First-principles data

According to DFT (PBE), HfTiN2 (space group P-6m2) has a V/N of 10.7 Å^3/atom.
At the GLLB-SC level, cubic perovskite potassium magnesium fluoride (+3% axial strain along [110] at fixed cross-section) shows a computed band gap of 12.80 eV.
According to DFT (PBEsol), Ta₃Al₃As₈ (space group P6̄) has a density of 6.131 g/cm3, an average nearest-neighbor distance ⟨dNN⟩ of 2.457 angstrom, an a of 9.993 angstrom, a c of 3.831 angstrom and an average Ta-site bond length (5 nearest neighbors) of 2.566 angstrom.
According to DFT (PBE), TaSbO₅ (space group I4mm) (remark: without LO-TO splitting) has a highest-frequency Γ mode without LO–TO splitting of 982 cm-1.
According to GLLB-SC, Pb₄SSeTe₂ (space group C2/m) (remark: doubtful) has a conduction-band effective mass of 0.16 m0.
At the HSE06@PBE level, Mg2GeO2Se2 (space group Cm) (-3% uniaxial strain along [010]) shows a computed direct gap Eg,dir of 1.552 eV.
According to DFT (PBE), Al₄W (space group I4/m) ((100) in-plane biaxial strain of +2.4%) (remark: doubtful: the cells may differ in a second way, such as a distortion that only some of them made, so their differences needn't come from the stated change) has a density of 6.209 g/cm3, an average nearest-neighbor distance ⟨dNN⟩ of 2.690 angstrom, a shortest Al nearest-neighbour distance of 2.630 angstrom, a longest Al bond length in the first coordination shell of 3.120 angstrom and an ε⊥ (normal to the (100) plane) of -3.767 %. Experimentally, unstrained Al4W (Cm) has a density of 6.04 g/cm³ (X-ray).
At the DFT (PBEsol) level, bismuth ferrite (BiFeO₃) (space group R3c) ((0001) in-plane biaxial strain of -1.5%) (remark: not the ground state) shows a V/N of 11.3 Å^3/atom. Experimentally, unstrained BiFeO3 (R3c) has a volume of 12.47 Å³/atom (295 K, diffraction).
According to PBE+D3(BJ), SnSiO4 (space group C2) has a conduction-band effective mass of 0.66 m0.
At the DFT (PBE) level, SnV₆Ge (space group Pm3̄) ((001) in-plane biaxial strain of +3%) shows a DOS within ~0.2 eV of EF of 1.326 states/eV per atom, a total energy per atom referenced to zero strain of 19.49 meV/atom and an average in-plane stress (tensile positive) of 7.681 GPa.
According to DFT (PBEsol), V₃ScAs₅ (space group P6̄2m) (at 6 gigapascals) has a computed band gap of 0.00 eV.
At the DFT (PBEsol) level, orthorhombic silver(II) fluoride shows a DOS within ~0.4 eV of EF of 0.538 states/eV per atom.
At the DFT (r2SCAN) level, BiAgSr (space group P6₃/mmc) shows a V/N of 30.3 Å^3/atom. In experiments on BiAgSr (P63/mmc), the volume is 29.10 Å³/atom (diffraction).
According to GW (G0W0 from PBE), villiaumite (sodium fluoride) ((111) in-plane biaxial strain of +0.75%) has a computed band gap of 10.54 eV. In experiments on unstrained NaF (Fm-3m), the band gap is 11.5 eV (approximate).
According to SevenNet-0 (machine-learned potential), Hf6TaNbC8 (space group C2/m) (-4.5% biaxial strain in the (001) plane, other dimensions held) has a total energy per atom referenced to zero strain of 105.0 meV/atom and an average in-plane stress (tensile positive) of -33.74 GPa.
According to rSCAN, ZnCd₃Mg₂Te₆ (space group C222) (uniaxial strain ε = +1% along [100]) has a computed band gap of 1.73 eV.
At the PET-MAD-S 1.6 (machine-learned potential) level, defect chalcopyrite zinc indium telluride ((001) in-plane biaxial strain of +0.8%) shows a V/N of 34.5 Å^3/atom.
According to DFT (PBE), Al₂GaInSe₆ (space group R3) has a density of 5.199 g/cm3, an average nearest-neighbor distance ⟨dNN⟩ of 2.579 angstrom, an a of 6.637 angstrom, a c of 17.89 angstrom and an average Se-site bond length (4 nearest neighbors) of 2.655 angstrom.
At the PBE+U level, NiBF₅ (space group P4/n) shows a V/N of 11.5 Å^3/atom.
According to PET-MAD-S 1.6 (machine-learned potential), SrMgF4 (space group Pmn21) has a formation energy from the elements of -3.91 eV per atom.
At the DFT (PBEsol) level, MnLaPS (space group P4/nmm) shows a DOS within ~0.2 eV of EF of 0.523 states/eV per atom, a spin polarization around the Fermi energy of -2.09 % and a max. atomic spin moment ms of 1.611 μB.
According to PBE+D3(BJ), BiSbSeTe₂ (space group C2/m) (biaxially strained by +3% in the (100) plane, cell otherwise fixed) has a total energy per atom referenced to zero strain of 15.49 meV/atom and an average in-plane stress (tensile positive) of 2.671 GPa.
At the rigid-ion Morse (force field) level, TiAl₂SrO₆ (space group R32) (at 12 gigapascals) shows a V/N of 9.9 Å^3/atom.
According to PET-MAD-S 1.6 (machine-learned potential), Al₂Nb (space group P6/mmm) has a bulk elastic modulus of 143 GPa.
At the PET-OMAD-S (machine-learned potential) level, SnPb₃S₂Se₂ (space group Pmmm) (uniaxial strain ε = -1% along [100]) shows a total energy per atom referenced to zero strain of 0.334 meV/atom and a σ (uniaxial, tension positive) of -0.399 GPa.
At the DFT (PBE) level, MgZnSSe (space group P3m1) (+1.5% biaxial strain in the (0001) plane) shows a V/N of 23.8 Å^3/atom.
According to PBE+rVV10L, Co₄GeSi₃ (space group R3) (at 7.5 gigapascals) has a V/N of 10.8 Å^3/atom.
According to DFT (PBEsol), AlGa₂NP₂ (space group P3m1) has a lowest Γ-point phonon frequency excluding acoustic modes (imaginary reported as negative) of 81.20 cm-1.
At the DFT (PBEsol) level, Ge₃Si₃N₈ (space group P6̄) ((0001) in-plane biaxial strain of +1%) shows a conduction-band effective mass of 0.36 m0.
At the DFT (r2SCAN) level, GeSi₃ (space group P3m1) (keeping the SnSi₃ lattice) shows a computed band gap of 0.76 eV.
According to PBE+D3(BJ), K₃ClBr₂ (space group P3m1) (P3m1 ordering, 31% unlike pairs) (remark: doubtful: it includes the strain energy of another functional's geometry) has a formation energy from the elements of -1.99 eV per atom.
At the PET-OMAD-S (machine-learned potential) level, BaSrHf2O6 (space group P4/mmm) (-1.6% biaxial strain in the (110) plane) shows a V/N of 13.7 Å^3/atom.